{"compound": "GaY2Sc2N5", "space_group": "R-3m, #166", "method": "r²SCAN", "E_form [eV atom⁻¹]": -1.61}
{"compound": "Al2CrHf3C2", "space_group": "P3m1, #156", "method": "BEEF-vdW", "volume per atom [Å³ per atom]": 15.3}
{"compound": "NiRhLa2B2N2", "space_group": "P-4m2, #115", "method": "r²SCAN", "volume per atom [Å³ per atom]": 13.5}
{"compound": "SnLa2SrO6", "space_group": "R-3, #148", "system": "lattice parameters set to CaLa2SnO6 values", "method": "SG4", "CBM effective mass [m₀]": 0.55}
{"compound": "Al3P2Sb", "space_group": "Immm, #71", "method": "LDA", "E_form [eV atom⁻¹]": -0.23}
{"compound": "CdPb2SnS4", "space_group": "C2/m", "method": "TM", "CBM effective mass [m₀]": 0.24}
{"compound": "Al2Pt2Co", "space_group": "Imm2, #44", "method": "GGA-PBEsol", "volume per atom [Å³ per atom]": 13.6}
{"compound": "Hg2Sn2Se3Te", "space_group": "R3m, #160", "method": "GGA-PBEsol", "E_form [eV atom⁻¹]": -0.19}
{"compound": "CaOF", "space_group": "C2/m, #12", "system": "+2.4% isotropic strain within the (001) plane", "method": "GGA-PBEsol", "mean in-plane normal stress in the tension-positive convention [GPa]": 3.199}
{"compound": "CuNiNa2As2", "space_group": "P-6m2, #187", "method": "HSE", "near-Fermi-level density of states (DOS, window half-width ≈ 0.2 eV) [states/eV per atom]": 0.479}
{"compound": "AlZnHf2", "space_group": "Pmmm, #47", "method": "MACE-MPA-0 (machine-learned potential)", "volume per atom [Å³ per atom]": 18.3}
{"compound": "C6Br4F8N2O6", "space_group": "P-1, #2", "method": "vdW-DF", "remark": "doubtful", "hole effective mass (harmonic mean over directions) [m₀]": 4.375}
{"compound": "NaCuMnTeSe", "space_group": "P3m1", "method": "SOGGA", "largest local magnetic moment (spin contribution) [Bohr magnetons]": 4.132}
{"compound": "NiPt", "space_group": "Pmmn, #59", "system": "+1% uniaxial deformation along [001]", "method": "GGA-PBEsol", "lattice parameter a [Å]": 2.669, "b [Å]": 3.662, "length of lattice vector c [Å]": 5.303, "density [g/cc]": 16.26, "average nearest-neighbour interatomic distance [Å]": 2.525, "smallest first-neighbour distance of platinum [Å]": 2.525}
{"compound": "Ni5Cr", "space_group": "P4/mmm, #123", "method": "GGA-PBEsol", "lattice parameter a [Å]": 2.439, "length of lattice vector c [Å]": 10.54, "density [g/cc]": 9.149, "average nearest-neighbour interatomic distance [Å]": 2.439}
{"compound": "Cs2GeF2Br2Cl2", "space_group": "Fmmm, #69", "method": "GGA-PBEsol", "E_form [eV atom⁻¹]": -1.83}
{"compound": "InCa2", "space_group": "Cmcm, #63", "system": "under 4.5 GPa", "method": "r²SCAN+D3(BJ)", "remark": "doubtful: the cell's symmetry or starting geometry may have kept it from a lower structure", "volume per atom [Å³ per atom]": 28.1, "experiment": "InCa2 (Pnma) at ambient pressure: volume 32.53 Å³/atom (diffraction)"}
{"compound": "W3Cr3Ge2", "space_group": "R32, #155", "method": "MACE-MPA-0 (machine-learned potential)", "elastic stiffness coefficient c44 [GPa]": 122.6, "Poisson's ratio (Hill)": 0.310, "vL (polycrystal) [km s⁻¹]": 5.651, "speed of sound (shear waves, polycrystal) [km s⁻¹]": 2.967, "Debye temperature from elastic constants [K]": 413.3}
{"compound": "Ru2PtCuCo2Si6", "space_group": "Pm, #6", "method": "r²SCAN", "E_form [eV atom⁻¹]": -0.26}
{"compound": "InGa2B2As5", "space_group": "Imm2, #44", "method": "PBEsol+D3", "remark": "doubtful: it includes the strain energy of another functional's geometry", "E_form [eV atom⁻¹]": -0.02}
{"compound": "Al5In3As3Sb5", "space_group": "R3m, #160", "method": "vdW-DF2", "E_form [eV atom⁻¹]": -0.30}
{"compound": "In4N2AsSb", "space_group": "Pmm2", "method": "GGA-PBEsol", "lattice parameter a [Å]": 3.836, "b [Å]": 8.026, "length of lattice vector c [Å]": 5.794, "density [g/cc]": 6.368, "average nearest-neighbour interatomic distance [Å]": 2.344}
{"compound": "In2Ba3O6", "space_group": "I4/mmm, #139", "system": "+1.5% axial strain along [100] at fixed cross-section", "method": "r²SCAN", "CBM effective mass [m₀]": 0.35}
{"compound": "InPTe", "space_group": "C2/m, #12", "method": "MACE-MPA-0+D3(BJ) (machine-learned potential)", "lowest zone-center optical phonon frequency (negative if imaginary) [1/cm]": 45.14}